Q: What does DFT (r2SCAN) give for MgZn6O7 (Imm2)?
A: The V/N is 11.8 Å³/atom.

Q: What does mBJ give for delafossite YCuO2 (R-3m)?
A: The median optical transition energy is 7.066 eV.

Task: estimate the DFT (r2SCAN) result for SnSiS2Se2 (C2).
Answer: softest optical mode frequency at q = 0 (negative if unstable) 56.14 1/cm, mean phonon thermal conductivity κ_ph at a temperature of 300 K 3.615 W/(m K) and orientation-averaged phonon thermal conductivity at 300 K for isotopically pure material 3.698 W/(m K)

Task: estimate the hybrid DFT (HSE06) result for HfCuSn (P-6m2).
Answer: density of states within about 0.2 eV of the Fermi energy 0.307 states/eV per atom, Hill shear modulus 66.39 GPa, polycrystalline Young's modulus (Hill) 167.9 GPa, second-order elastic constant C11 211.5 GPa, second-order elastic constant C12 88.22 GPa and second-order elastic constant C13 74.52 GPa

Q: What does rev-vdW-DF2 give for BaCaMo2N2 (P-4m2) (remark: doubtful: it includes the strain energy of another functional's geometry)?
A: The ΔH_f is -0.36 eV/atom.

Q: What does DFT-PBEsol give for HgGaAlS3Se (P1) ((010) biaxial strain, ε = -1%)?
A: The V/N is 22.7 Å³/atom.

Task: estimate the DFT-PBEsol result for Ti8Fe3Ni (P422).
Answer: density ρ 5.813 g/cm³, mean NN distance 2.477 Å, lattice parameter along the a axis 5.779 Å, unit-cell parameter c 5.211 Å and avg. NN distance at the Ti site (4 neighbors) 2.498 Å

Q: What does DFT-PBEsol give for rutile HfO2 (P42/mnm) ((001) biaxial strain, ε = +2%) (remark: without LO-TO splitting)?
A: The highest phonon wavenumber at q = 0 (without LO–TO splitting) is 762 1/cm.
In experiments on unstrained HfO2 (monoclinic, P21/c), the highest zone-centre phonon is 774 cm⁻¹ (highest Raman-active mode, Raman spectroscopy).

Q: What does DFT (r2SCAN) give for Sc2S (P4/nmm) ((100) biaxial strain, ε = +1.5%)?
A: The V/N is 20.9 Å³/atom.

Task: estimate the DFT-PBEsol result for Ba4PI4Br (C2/m).
Answer: softest optical mode frequency at q = 0 (negative if unstable) 15.85 1/cm, average high-frequency dielectric constant 4.297 and n_avg (long-wavelength limit, mean over directions) 2.073

Task: estimate the DFT-PBEsol result for MgZrRuRh (F-43m).
Answer: density of states within about 0.2 eV of the Fermi energy 0.594 states/eV per atom, average band velocity magnitude at E_F 5.052 10⁵ m/s, Hill shear modulus 74.16 GPa, polycrystalline Young's modulus (Hill) 193.8 GPa, second-order elastic constant C11 266.5 GPa and second-order elastic constant C12 116.8 GPa

Task: estimate the hybrid DFT (HSE06) result for CsNa2BiBr6 (R3).
Answer: theoretical E_g^dir 4.517 eV

Q: What does DFT (r2SCAN) give for AgAuS2 (C2/m) (+2% uniaxial strain along [100])?
A: The theoretical E_gap is 0.00 eV.

Q: What does PBEsol+DMFT give for Ni2AuSn (Fm-3m)?
A: The maximum dynamically screened moment of a d shell in the paramagnetic state is 0.055 μB, the maximum equal-time d-shell moment is 0.946 μB and the quasiparticle mass renormalization is 1.342.

Q: What does DFT-PBEsol give for Ba2InGa3 (Cm)?
A: The intrinsic resistivity at 300 K is 35.0 μΩ-cm.

Q: What does WC give for ScSbO4 (Cmmm)?
A: The average electron effective mass is 0.34 m0.

Task: estimate the optPBE-vdW result for LaRhSi (P4/nmm) (in the CaRhSi lattice).
Answer: density of states within about 0.2 eV of the Fermi energy 0.804 states/eV per atom

Q: What does DFT-PBEsol give for Li2RbPSe3S (Cm)?
A: The ΔH_f is -0.85 eV/atom.

Q: What does BEEF-vdW give for P2Se (P21/m) (remark: doubtful: the gap is so narrow that the bands may be inverted)?
A: The average electron effective mass is 0.30 m0.

Q: What does DFT (r2SCAN) give for K2ClBr (R-3m)?
A: The softest optical mode frequency at q = 0 (negative if unstable) is 89.64 1/cm.

Task: estimate the HSEsol result for VO (P4/nmm) (+1.5% shear strain between [100] and [001]) (remark: without LO-TO splitting).
Answer: highest phonon wavenumber at q = 0 (without LO–TO splitting) 533 1/cm

Task: estimate the hybrid DFT (HSE06) result for WNi3 (I4/mmm) (at a pressure of 5 GPa).
Answer: V/N 11.3 Å³/atom

Task: estimate the DFT (r2SCAN) result for blue gold (AuIn2) ((110) biaxial strain, ε = +0.5%).
Answer: V/N 23.8 Å³/atom
Experimentally, unstrained AuIn2 (Fm-3m) has a volume of 22.91 Å³/atom (diffraction).

Task: estimate the DFT-PBEsol result for Ca2Hf3O8 (C2/m) (+0.75% shear strain between [100] and [010]).
Answer: softest optical mode frequency at q = 0 (negative if unstable) 86.15 1/cm, average high-frequency dielectric constant 3.903 and n_avg (long-wavelength limit, mean over directions) 1.976

Q: What does DFT-PBEsol give for CaMgGe2Al (I-4m2)?
A: The softest optical mode frequency at q = 0 (negative if unstable) is 89.50 1/cm, the basal-plane resistivity due to electron-phonon scattering at 300 K is 53.61 μΩ-cm, the c-axis ρ_e-ph at 300 K is 15.79 μΩ-cm, the λ is 0.601 and the electron mean free path at 300 K is 6.066 nm.

Task: estimate the MS1 result for AgScSiSe4 (I-4).
Answer: V/N 26.7 Å³/atom

Task: estimate the hybrid DFT (HSE06) result for HgZn2Se3 (C2).
Answer: theoretical E_gap 1.46 eV

Q: What does DFT-PBEsol give for spinel Mg2GeO4 ((001) biaxial strain, ε = +2%) (remark: without LO-TO splitting)?
A: The highest phonon wavenumber at q = 0 (without LO–TO splitting) is 724 1/cm.
As measured, unstrained Mg2GeO4 (Fd-3m) has a highest zone-centre phonon of 777 cm⁻¹ (powder, Raman).

Task: estimate the HSE06+D3(BJ) result for NbBSe (R-3m) (uniaxially strained by -0.75% along [1-100]).
Answer: V/N 14.0 Å³/atom

Q: What does PBEsol+SOC give for Fe3AlNi2 (P3m1)?
A: The magnetic moment is 1.33 μB per atom.

Q: What does mBEEF give for Ca2Sn4SeS5 (Cmmm) (remark: doubtful: the cell and its end members may not have kept one structure)?
A: The mixing enthalpy with respect to I4/mmm CaSn2S3 and I4/mmm CaSn2Se3 is 14.42 meV per atom.

Task: estimate the DFT-PBEsol result for TaNi (P4/nmm) ((001) biaxial strain, ε = -0.75%) (remark: without LO-TO splitting).
Answer: highest phonon wavenumber at q = 0 (without LO–TO splitting) 228 1/cm